Simulation summary

Task: estimate the r2SCAN+rVV10 result for C<sub>2</sub>H<sub>3</sub>KN<sub>8</sub>O<sub>2</sub> [P-1].
Answer: atomic volume 10.6 A^3/atom
Experimentally, C2H3KN8O2 (P-1) has a volume of 11.16 Å³/atom (293 K, diffraction).

Task: estimate the r2SCAN+rVV10 result for TlI3 [R-3m].
Answer: atomic volume 47.7 A^3/atom

Task: estimate the r2SCAN+rVV10 result for InSb<sub>2</sub>S<sub>4</sub>I [C2/m].
Answer: atomic volume 25.5 A^3/atom

Q: What does DFT (r2SCAN) give for Pr3TaO7 [Cmcm]?
A: The atomic volume is 14.7 A^3/atom.

Task: estimate the r2SCAN+rVV10 result for C<sub>13</sub>H<sub>15</sub>NO<sub>4</sub>Zn [P-1].
Answer: atomic volume 8.8 A^3/atom

Task: estimate the DFT (r2SCAN) result for NiPS [P21/c].
Answer: atomic volume 14.6 A^3/atom
As measured, NiPS (P213) has a volume of 14.16 Å³/atom (diffraction).

Q: What does DFT (r2SCAN) give for La<sub>2</sub>RuPt [P4/mmm]?
A: The atomic volume is 23.4 A^3/atom.

Task: estimate the DFT (r2SCAN) result for Zr<sub>4</sub>GaC<sub>2</sub>As [P-6m2].
Answer: atomic volume 16.8 A^3/atom

Task: estimate the DFT (r2SCAN) result for MgCu<sub>4</sub>In [F-43m].
Answer: atomic volume 14.2 A^3/atom

Task: estimate the DFT (r2SCAN) result for Ca4RhGe [C2/c].
Answer: atomic volume 28.3 A^3/atom

Q: What does DFT (r2SCAN) give for Ni<sub>3</sub>GeSe<sub>2</sub>S<sub>2</sub> [C2]?
A: The atomic volume is 18.6 A^3/atom.

Q: What does DFT (r2SCAN) give for Ba<sub>2</sub>Pd<sub>3</sub>ZnGe<sub>4</sub> [P-4m2]?
A: The atomic volume is 21.2 A^3/atom.

Q: What does r2SCAN+rVV10 give for Ag2GeF8 [C2/m]?
A: The atomic volume is 12.8 A^3/atom.

Q: What does DFT (r2SCAN) give for La<sub>8</sub>RuPd<sub>2</sub> [C2/m]?
A: The atomic volume is 32.6 A^3/atom.

Task: estimate the DFT (r2SCAN) result for Sr<sub>2</sub>Zn<sub>15</sub>Al<sub>2</sub> [R-3m].
Answer: atomic volume 16.6 A^3/atom

Task: estimate the r2SCAN+rVV10 result for KTlB2Br8 [R-3].
Answer: atomic volume 29.5 A^3/atom

Q: What does DFT (r2SCAN) give for YbPt(CO<sub>3</sub>)<sub>2</sub> [P-1]?
A: The atomic volume is 12.4 A^3/atom.

Task: estimate the r2SCAN+U result for TlUF5 [P21/c].
Answer: atomic volume 16.4 A^3/atom
Experimentally, it has a volume of 16.48 Å³/atom (diffraction).

Q: What does DFT (r2SCAN) give for CaCoAuP [P4/nmm]?
A: The atomic volume is 18.1 A^3/atom.

Q: What does DFT (r2SCAN) give for PbCdTeO<sub>6</sub> [P-31c]?
A: The atomic volume is 13.4 A^3/atom.

Q: What does DFT (r2SCAN) give for Ca<sub>3</sub>Pd<sub>2</sub>Al<sub>2</sub> [Pbcm]?
A: The atomic volume is 23.3 A^3/atom.

Q: What does r2SCAN+rVV10 give for monoclinic Rb2ThI4Br2 [C2/m]?
A: The atomic volume is 42.6 A^3/atom.

Task: estimate the r2SCAN+rVV10 result for CdSb<sub>2</sub>S<sub>4</sub> [C2/m].
Answer: atomic volume 26.9 A^3/atom

Q: What does DFT (r2SCAN) give for Ca<sub>2</sub>La<sub>3</sub>Ir<sub>2</sub> [C2/m]?
A: The atomic volume is 30.5 A^3/atom.